Calculations on Cu3Au-type CrPt$_{3}$ with AM05 yield a magnetic moment of 0.66 Bohr magnetons per atom. When CrPt3 (Pm-3m) is measured, the saturation moment per atom is 0.545 μB (Cu3Au type, 0 K, ordered state).

With DFT-LDA, we obtain for ScNiBi [F$\bar{4}$3m] (in the unit cell of YNiBi) a magnetic moment of 0.00 Bohr magnetons per atom.

Calculations on ZrFe$_{5}$O$_{3}$ [P31m] with HSE yield a magnetic moment of 1.78 Bohr magnetons per atom.

Calculations on B2 MnPd ((110) biaxial strain, ε = -1%) with r²SCAN+rVV10 (remark: not the ground state) yield a magnetic moment of 2.28 Bohr magnetons per atom.

Calculations on B20-type manganese monogermanide (under 5 GPa) with GGA-PBEsol yield a magnetic moment of 0.51 Bohr magnetons per atom. Experimentally, MnGe (B20, P213) at ambient pressure has a saturation moment per atom of 0.95 μB (in a saturating field, 5 K, approximate; field-induced technical saturation above about 13 T, helimagnet, magnetization curves).

Calculations on full-Heusler MnFe$_{2}$Si with DFT-LDA yield a magnetic moment of 0.75 Bohr magnetons per atom. When it is measured, the saturation moment per atom is 0.525 μB (magnetization).

Calculations on Fe$_{2}$CoPb [F$\bar{4}$3m] with revTPSS yield a magnetic moment of 1.45 Bohr magnetons per atom.

Calculations on Fr$_{2}$CsCuF$_{6}$ [Fm$\bar{3}$m] (in the unit cell of Fr$_{2}$CsAgF$_{6}$) with r²SCAN yield a magnetic moment of 0.20 Bohr magnetons per atom.

Calculations on LaLuFe$_{2}$O$_{6}$ [R32] with r²SCAN yield a magnetic moment of 1.00 Bohr magnetons per atom.

Calculations on B2 NiMn [Pm-3m] with r²SCAN+SOC yield a magnetic moment of 2.41 Bohr magnetons per atom.

With optB88-vdW, we obtain for Li$_{2}$RuBr$_{6}$ [R$\bar{3}$] a magnetic moment of 0.22 Bohr magnetons per atom.

Calculations on MnSeF [P3m1] ([11$\bar{2}$0]–[1$\bar{1}$00] shear strain: +1.5%) with r²SCAN+rVV10 yield a magnetic moment of 1.33 Bohr magnetons per atom.